{"formula": "Sn2Ge2Se3Te", "sg": "Pm", "xc": "TASK", "hole mass (harmonic mean over directions) [m_e]": 0.340}
{"formula": "h-boron nitride", "sg": "P6₃/mmc", "case": "at 2 GPa", "xc": "GW (G0W0 from PBE)", "calculated band gap [eV]": 4.60, "lab value": "BN (hexagonal, P63/mmc) at ambient pressure: band gap = 6.4 eV (approximate)"}
{"formula": "beta-silicon nitride", "case": "-0.8% biaxial strain in the (0001) plane", "xc": "PBE+D3", "volume [Å³/atom]": 10.4, "lab value": "unstrained Si3N4 (P63/m): volume = 10.39 Å³/atom (200 K, diffraction)"}
{"formula": "BiGe₂SbTe₅", "sg": "P3m1", "xc": "rVV10", "mean electron effective mass [m_e]": 0.14}